formula; symmetry; case; experiment; theory; remark; result
Ti3VWC5; R3m; -; -; PBEsol; -; ΔHf -0.7 eV/atom
orthorhombic TiSn3O8; Immm, #71; uniaxially strained by -3% along [100]; -; PBE; -; average volume per atom 12 Å³ per atom
trigonal GeBi2Sb2Te7; P-3m1, #164; -0.5% biaxial strain parallel to (0001); -; rev-vdW-DF2; -; "lattice constant a 4.326 angstrom; unit-cell parameter c 23.91 angstrom; density 6.976 g/cm^3; ⟨dNN⟩ 3.049 angstrom; minimum first-shell distance around Te 3.002 angstrom; longest Te–neighbour distance in the first coordination sphere 3.263 angstrom"
D022 TaAl3; I4/mmm, #139; -; -; PBE; -; "DOS near EF (about ±0.2 eV) 0.162 states/eV per atom; mean Fermi velocity ⟨vF⟩ 3.405 10⁵ m/s"
NiAs-type NiTe; P63/mmc, #194; -0.5% biaxial strain parallel to (0001); -; PW91; -; lowest zone-center optical phonon frequency (negative if imaginary) 128.3 1/cm
orthorhombic PVO4; Cmcm, #63; biaxially strained by -2.25% in the (001) plane, cell otherwise fixed; -; r²SCAN; -; "⟨dNN⟩ 1.592 angstrom; minimum first-shell distance around O 1.511 angstrom; longest O–neighbour distance in the first coordination sphere 1.549 angstrom"
cubic KZn2Ga; F-43m, #216; -; -; PET-MAD-S 1.6 (machine-learned potential); without LO-TO splitting; highest Γ-point phonon frequency 206 1/cm
PbSnI6; -; atomically thin sheet, in-plane strain: +1.2%, biaxial; -; HSE06+D3(BJ); -; conduction band minimum below the vacuum level 5.1 eV
Li2NbBiSe6; R-3; -; -; MACE-MPA-0 (machine-learned potential); -; lowest zone-center optical phonon frequency (negative if imaginary) -73.25 1/cm
trigonal HgZn3S4; P3m1, #156; -0.75% biaxial strain parallel to (0001); -; PBE; without LO-TO splitting; highest Γ-point phonon frequency 324 1/cm
tetragonal Ce2GaSb4As; I4mm, #107; -3.6% biaxial strain parallel to (001); -; PBEsol; -; "DOS near EF (about ±0.2 eV) 0.955 states/eV per atom; strain-induced change in total energy 28.09 meV per atom; average in-plane stress (tensile positive) -5.424 GPa"
tetragonal ZrOS; -; uniaxially strained by +3% along [110], zero transverse strain; -; HSE06@PBE; -; calculated lowest direct band-gap energy E_dir 1.937 eV
tetragonal Hf4ZrFeAs9; P4/n, #85; -; -; PBE; -; ΔHf -0.7 eV/atom
hexagonal Ag2CuSn; P-6m2, #187; under 4 GPa pressure; -; PBE; -; DOS near EF (about ±0.2 eV) 0.322 states/eV per atom
trigonal MgCd2ZnS4; P3m1, #156; uniaxially strained by -0.8% along [11-20]; -; PBEsol; -; "mh* (harmonic average over directions) 0.499 mₑ; strain-induced change in total energy 0.292 meV per atom; uniaxial stress σ (positive in tension) -0.445 GPa"
Hg2TeS; Cm; -; -; rev-vdW-DF2; doubtful: it includes the strain energy of another functional's geometry; ΔHf -0.1 eV/atom
orthorhombic Mn5FeSn2; Amm2, #38; under 10 GPa pressure; -; PBE; -; magnetic moment per atom 1.2 μ_B/atom
rhombohedral Al2AsBi; R3m, #160; -; -; LDA; -; lowest zone-center optical phonon frequency (negative if imaginary) 47.03 1/cm
rhombohedral InGaO3; R-3c, #167; -; InGaO3 (P63/mmc): volume = 11.42 Å³/atom (diffraction); PBE; -; average volume per atom 11 Å³ per atom
L12 Au3Ni; -; under 4 GPa pressure; -; EAM (force field); -; lowest zone-center optical phonon frequency (negative if imaginary) 87.47 1/cm
Ti2Ta2NbCo5; P4/mmm; +3% biaxial strain in the (110) plane, other dimensions held; -; PBEsol; doubtful; strain-induced change in total energy 30.78 meV per atom
rammelsbergite (NiAs2); Pnnm, #58; uniaxially strained by +3.6% along [010], zero transverse strain; -; PET-OMat-S (machine-learned potential); -; lowest zone-center optical phonon frequency (negative if imaginary) 113.9 1/cm
ZnNi2O4; Fd-3m; spins alternating (001) planes; -; AM05; -; "DOS near EF (about ±0.4 eV) 0.637 states/eV per atom; maximum local spin moment 0.679 Bohr magnetons"
tetragonal BiYO2Te; I4mm, #107; uniaxially strained by +0.8% along [100]; -; PBE+D3(BJ); -; "lowest zone-center optical phonon frequency (negative if imaginary) 60.48 1/cm; average electronic part of the relative permittivity 11.30"